Computed values

Ca3CrS5 (P63/mcm), (11-20) face
functional: DFT-r2SCAN
γ_surf: 0.62 J/m²

rock-salt CoO (Fm-3m)
functional: DFT-r2SCAN
ρ: 6.58 g cm⁻³
formation energy with respect to competing phases: 120 meV per atom
cohesive energy: 4.86 eV per atom
measured: density 6.45 g/cm³ (cubic, 298 K), cohesive energy 911.8 kJ/mol, or 4.725 eV per atom (standard enthalpy of atomisation at 298 K)

ordered Hf0.75Ti0.25O2 (P-1)
functional: Boltzmann equation in r²SCAN
fraction of the phonon thermal conductivity carried by interband tunneling at 300 K (r2SCAN BTE): 14.07 %
r2SCAN Boltzmann-transport lattice thermal conductivity anisotropy (highest/lowest direction) at 300 K: 1.21
lattice contribution to the thermal conductivity along the least conducting axis at 300 K, calculated by solving the BTE with the r²SCAN functional: 4.16 W m-1 K-1
mean relative phonon linewidth at 300 K (BTE, r2SCAN): 2.28 %
mean κ_lat at T = 300 K obtained by solving the phonon Boltzmann equation with r2SCAN force constants: 4.55 W m-1 K-1
r²SCAN κl,avg at T = 300 K and grain size d = 20 nm: 2.6 W m-1 K-1

Na2SiO3 (sodium metasilicate) (Cmc21)
functional: AMSET without the carriers' screening of phonons (r²SCAN's bands fitted to HSE06's, with spin-orbit coupling)
fraction of hole scattering due to polar phonons in the pure crystal at 600 K: 93 %
AMSET p-type PF_best/PF_worst at 600 K and the optimal doping for the best axis: 2.4
AMSET best-axis power factor S²σ at optimal hole doping at 600 K: 1.8 μW/(cm K²)
hole conductivity σp from AMSET (10¹⁹ holes/cm³, 600 K): 0.00 S/cm
μp from AMSET at 600 K and 10¹⁹ holes/cm³: 0.0 cm2/V·s

InAlSb2 (R3m)
functional: Boltzmann equation in the hybrid HSE06
relative coherence contribution to the lattice thermal conductivity at 300 K (HSE06): 0.20 %
κL,max/κL,min at 300 K (HSE06, BTE): 1.40
HSE06-BTE phonon thermal conductivity at 300 K, minimised over all directions: 14.76 W m-1 K-1
HSE06 average phonon linewidth-to-frequency ratio at 300 K: 0.5 %
average κL at 300 K (HSE06, BTE): 18.68 W m-1 K-1

Zr3Ru (Cmcm), (130) face
functional: DFT-r2SCAN
E_vac − EF: 3.91 eV

corundum-type lutetium sulfide
functional: Boltzmann equation in the hybrid HSE06
off-diagonal share of the lattice thermal conductivity at 300 K in an HSE06 BTE calculation: 2.02 %
κL,max/κL,min at 300 K (HSE06, BTE): 1.25
lowest principal lattice thermal conductivity κ_lat at T = 300 K with the HSE06 hybrid functional: 5.84 W m-1 K-1
average fractional linewidth Γ/ω at T = 300 K from the HSE06 phonon BTE: 1.76 %
average κL at 300 K (HSE06, BTE): 6.33 W m-1 K-1

Cs2NaVO4 (P21/m)
functional: r²SCAN+rVV10
degree of cancellation of the positive thermal expansivity contribution by negative-γ phonon modes at T = 300 K (r2SCAN meta-GGA): 0.00 %

BaGa2SiS6 (P1)
functional: r²SCAN+rVV10
ρ: 3.64 g cm⁻³
formation energy with respect to competing phases: -18 meV per atom
cohesive energy: 4.40 eV per atom
measured: BaGa2SiS6 (trigonal, R3): density 3.622 g/cm³ (calculated from lattice parameters, X-ray)

Mg3NiO4 (Pm-3m)
functional: DFT-HSE06
formation energy: -2.48 eV per atom

Na4GeO4 (sodium orthogermanate) (P-1)
functional: DFT-r2SCAN
compression modulus: 60 GPa

PbBi2Nb2O9 (lead bismuth niobate) (I4/mmm)
functional: r²SCAN with the gap of HSE06, with independent particles
thin-film extinction coefficient (k) at λ = 532 nm: 0.00
n_film(532 nm): 2.55

MgZn2As2 (P-3m1)
functional: r²SCAN+rVV10
compression modulus: 72 GPa

Ca2Ga2SeS4 (P-3m1)
functional: r²SCAN+rVV10
rigidity modulus: 23 GPa
Young's modulus of elasticity: 58 GPa

Sr3Sc4O9 (R3)
functional: a calculation of effective masses (r²SCAN on HSE06's structure, without spin-orbit coupling)
mean hole effective mass mh*: 6.50 m0
minimum eigenvalue of the hole effective-mass tensor: 5.19 m0
highest hole effective mass in any crystal direction: 13.11 m0
hole DOS mass: 6.73 m0
vertical energy spacing from the valence band edge to the next band below: 0.18 eV
minimum splitting between the top two valence bands near the VBM: 0.02 eV

InAsTe3 (P21/m)
functional: DFT-HSE06
calculated band gap: 0.23 eV

LuYO2(O2) (Cm)
functional: DFT-r2SCAN
phononic thermal conductivity κph parallel to the crystallographic a axis at 300 K from the BTE at the r2SCAN level: 17.85 W m-1 K-1
BTE-calculated b-direction phonon thermal conductivity κph at 300 K in r2SCAN: 16.75 W m-1 K-1
κL along c at 300 K (r2SCAN-BTE): 12.53 W m-1 K-1
phonon MFP at 50% of cumulative κL at 300 K from the Boltzmann transport equation with r2SCAN: 55.5 nm
isotope-pure κph at T = 300 K, averaged over directions (BTE, r2SCAN): 15.72 W m-1 K-1
r2SCAN BTE 4ph share of heat-carrying phonon scattering at T = 300 K: 2.7 %

kesterite Ag2ZnGeS4
functional: DFT-HSE06
calculated Eg^dir: 2.17 eV
ρ: 4.59 g cm⁻³
formation energy with respect to competing phases: -19 meV per atom
measured: Ag2ZnGeS4 (tetragonal): density 4.6799 g/cm³ (calculated from X-ray cell); Ag2ZnGeS4 (tetragonal, I-42m): band gap 2.5 eV

Ag2Cr2O7 (silver dichromate) (P-1)
functional: DFT-r2SCAN
V/N: 13.3 A^3/atom
measured: volume 13.74 Å³/atom (diffraction)

Ti4Al2CO (P-3m1)
functional: linear response in r²SCAN
electron-phonon coupling strength: 0.36

LiHgI3 (Cmc21)
functional: r²SCAN, of the electrons alone, at long wavelengths
double refraction: 0.224
RI: 2.176

Y6MoO12 (R-3)
functional: r²SCAN+rVV10
formation energy: -3.62 eV per atom

Li2BaSnTe4 (I-42m)
functional: DFT-HSE06
HSE06 maximum zone-center phonon frequency without the non-analytical term correction: 280 cm-1
integrated molar absorption coefficient of the strongest IR line at the HSE06 level: 652 km/mol per formula unit
total IR intensity per unit volume (HSE06): 7.01 km/mol per Å³
HSE06 intensity of the strongest IR band as a share of the total IR intensity: 35 %

Ni6GaSi (P4/mmm)
functional: DFT-r2SCAN
formation energy: -0.36 eV per atom

InS (I4/mmm)
functional: DFT-HSE06
calculated Eg^dir: 1.67 eV
measured: InS (orthorhombic, Pnnm): smallest direct gap 2.58 eV (single crystal, 10 K, optical absorption)

Y3U2Ru4 (I4/mmm)
functional: DFT-r2SCAN
ρ: 10.73 g cm⁻³
formation energy with respect to competing phases: 127 meV per atom
cohesive energy: 5.75 eV per atom
electronic DOS g(EF): 0.79 per eV per atom

HoMn2 (P63/mmc)
functional: DFT-r2SCAN
V/N: 19.7 A^3/atom
measured: HoMn2 (Fd-3m): volume 17.29 Å³/atom (diffraction)

Tl2ZnSnS4 (I-42m)
functional: r²SCAN+rVV10
compression modulus: 36 GPa

Na2Sn3 (Fdd2)
functional: DFT-r2SCAN
compression modulus: 24 GPa

RbAu3Cd5 (Cmcm), (130) face
functional: DFT-r2SCAN
E_vac − EF: 3.56 eV

wurtz-stannite Ag2HgGeS4
functional: DD-RSH-CAM with spin-orbit coupling
calculated band gap: 1.70 eV

MgGeAs2 (I-42d)
functional: derived from AMSET without the carriers' screening of phonons (r²SCAN's bands fitted to HSE06's, with spin-orbit coupling), and from the phonons' Boltzmann equation (r²SCAN)
ZT at optimal n-type doping (T = 300 K, calculated κL): 0.0141